[HSE06] Lu2Si2O7 (C2/m): calculated minimum direct band gap = 6.51 eV, density = 6.20 g/cc, E_hull (compound itself excluded from the hull) = -25 meV per atom; vs measured: optical gap = 7.15 eV (10 K, exciton peak in synchrotron VUV luminescence excitation), density = 6.23 g/cm³ (thortveitite type, monoclinic)
[r2SCAN+U+rVV10] K2CuFeCl6 (P4/m): E_f = -1.50 eV atom⁻¹
[HSEsol] KAuTe (P63/mmc): calculated band gap = 0.00 eV
[r²SCAN] Li5ScS4 (R-3m), no spin: cell volume per atom = 16.9 Å^3/atom
[HSEsol] NaY2InTe4 (C2/m): calculated band gap = 1.24 eV
[r²SCAN] VIr3 (Pm-3m), (221) surface: surface energy per unit area = 3.08 J m-2
[r²SCAN] FeCo2Zn (Fm-3m): maximum magnetic moment on an individual atom = 2.89 μB, volume magnetization μ0M = 1.42 T, absolute DOS spin polarization at EF = 65 %, energy change from FM to the most stable non-FM ordering = 106 meV per magnetic atom
[PBE+U] Cs2TlMnCl6 (R-3m): density = 3.85 g/cc, DOS(EF) = 0.11 per eV per atom